DFT results

formula & space group & case & lab value & theory & remark & result \\
\hline
BaMgC2O6 & R-3m & started as R32 & formation enthalpy = -2351 kJ/mol (powder, 298.15 K, temperature dependence of the solubility product) & PBE & - & formation enthalpy -2.19 eV atom⁻¹ \\
Ba$_3$O$_9$Sn$_2$Zr & P4/mmm & ε$_{biax}$ = -1.2% in the (001) plane & - & PBE & - & average volume per atom 14.5 A^3/atom \\
Mg$_2$O$_6$SiZr & R3 & - & - & PBE & - & formation enthalpy -2.87 eV atom⁻¹ \\
AsInNSc & P3m1 & - & - & PBE0 & - & theoretical E$_{gap}$ 1.34 eV \\
AuIn$_4$ & Ccce & +4.5% [001]/[010] shear strain & - & PW91 & - & theoretical E$_{gap}$ 0.00 eV \\
F$_4$NiRb & Pmmn & - & - & PBE+U & - & maximum spin magnetic moment on a single atom 2.300 μ_B \\
Co$_2$Ge$_3$Ni$_2$Si & Pm & ε$_{biax}$ = +1.6% in the (001) plane & - & PBEsol & - & unit cell dimension a 5.330 angstrom; lattice constant b 3.355 angstrom; cell parameter along the c axis 5.733 angstrom; calculated density 7.795 g/cm3; average nearest-neighbor distance 2.309 angstrom; minimum first-shell distance around Co 2.337 angstrom \\
TiMoVN3 & Imm2 & at 9 GPa & - & r2SCAN & - & unit cell dimension a 2.926 angstrom; lattice constant b 4.182 angstrom; cell parameter along the c axis 9.033 angstrom; calculated density 7.115 g/cm3; average nearest-neighbor distance 2.051 angstrom; minimum first-shell distance around Ti 2.044 angstrom \\
lanthanum disilicate & Fd$\bar{3}$m & -2.4% uniaxial deformation along [001], cell otherwise fixed & - & MACE-MPA-0+D3(BJ) (machine-learned potential) & without LO-TO splitting & highest Γ-point phonon frequency 701 cm-1 \\
Co$_4$GeSi$_3$ & R3 & - & - & MACE-MPA-0 (machine-learned potential) & - & formation enthalpy -0.50 eV atom⁻¹ \\
B$_2$Rh$_6$Sn$_5$ & P$\bar{6}$2m & +1.6% uniaxial deformation along [11$\bar{2}$0] & - & PBE & - & density of states within about 0.4 eV of the Fermi energy 0.307 states/eV per atom \\
MoSi$_8$TiZr$_2$ & P2 & +2% uniaxial deformation along [100] & - & PBEsol & - & density of states within about 0.4 eV of the Fermi energy 0.342 states/eV per atom \\
SrVSb2 & I4/mmm & +1% biaxial strain in the (110) plane, other dimensions held & - & MACE-MPA-0 (machine-learned potential) & - & elastic strain energy 1.787 meV per atom; mean in-plane stress σ$_∥$ (positive = tensile) 1.003 GPa \\
thortveitite-type magnesium pyroarsenate & C2/m & - & - & PBEsol & - & hole effective mass (harmonic mean over directions) 1.326 m₀ \\
Ba$_2$IrO$_6$Ta & P4/mmm & - & - & MACE-MPA-0 (machine-learned potential) & - & bulk modulus B$_0$ 159 GPa \\
KMn$_3$NbO$_9$ & Pmn2$_1$ & - & - & r2SCAN & - & maximum spin magnetic moment on a single atom 3.000 μ_B \\
AlGa$_2$P$_3$ & I$\bar{4}$m2 & ε$_{biax}$ = -1% in the (110) plane & - & PET-MAD-S 1.6 (machine-learned potential) & - & elastic strain energy 1.502 meV per atom; mean in-plane stress σ$_∥$ (positive = tensile) -1.250 GPa \\
GeSi & P3m1 & - & - & PBE & - & G$_{VRH}$ 54.93 GPa; Young's modulus E in the Hill approximation 132.4 GPa; stiffness matrix element C11 155.3 GPa; stiffness matrix element C12 41.36 GPa; stiffness matrix element C13 27.45 GPa \\
Pb2Pd3Ge & R-3m & - & - & PBE & - & unit cell dimension a 5.812 angstrom; cell parameter along the c axis 12.10 angstrom; calculated density 11.35 g/cm3; average nearest-neighbor distance 2.747 angstrom \\
TiCrN2 & P4/mmm & - & - & MACE-MPA-0 (machine-learned potential) & without LO-TO splitting & highest Γ-point phonon frequency 415 cm-1 \\
Ti3SnS8 & P-4m2 & - & - & PET-OMat-S (machine-learned potential) & without LO-TO splitting & highest Γ-point phonon frequency 377 cm-1 \\
Ni5Pd3 & I4/mmm & - & - & PBE & - & average volume per atom 12.7 A^3/atom \\
CdZnSe2 & P3m1 & - & - & PBE & - & average volume per atom 26.4 A^3/atom \\
CuO$_2$Zn & P3m1 & at 12 GPa & - & PBE & doubtful: it includes the strain energy of another functional's geometry & enthalpy relative to the Cm phase -12.09 meV per atom \\
LaAlO3 & Imma & - & - & r2SCAN & - & effective mass of electrons 0.62 m₀ \\
Ba$_2$O$_6$TiZr & Fm$\bar{3}$m & - & - & PBE & doubtful: it includes the strain energy of another functional's geometry & energy relative to the P4/mmm phase -12.84 meV per atom \\
HfZr3Se8 & P-3m1 & +1.6% biaxial strain in the (0001) plane, other dimensions held & - & PBE+D3(BJ) & - & average nearest-neighbor distance 2.688 angstrom; minimum first-shell distance around Hf 2.682 angstrom; longest Hf bond length in the first coordination shell 2.682 angstrom \\
CGe$_5$Si$_{10}$ & P1 & - & - & PET-MAD-S 1.6 (machine-learned potential) & - & lowest zone-center optical phonon frequency (negative if imaginary) 88.15 cm-1 \\
Tl2CrO3 & Cmcm & - & - & PBE+U & - & average volume per atom 20.5 A^3/atom \\
Hf$_3$O$_8$Sn & P2/m & at 3 GPa & - & PBE & - & unit cell dimension a 4.831 angstrom; lattice constant b 3.215 angstrom; cell parameter along the c axis 9.657 angstrom; calculated density 8.659 g/cm3; average nearest-neighbor distance 2.082 angstrom \\
Co$_4$Li$_2$ScTa & R$\bar{3}$m & - & - & rSCAN & - & density of states within about 0.2 eV of the Fermi energy 0.684 states/eV per atom \\
half-Heusler PdSbSc & - & - & - & SevenNet-l3i5+D3(BJ) (machine-learned potential) & without LO-TO splitting & highest Γ-point phonon frequency 220 cm-1 \\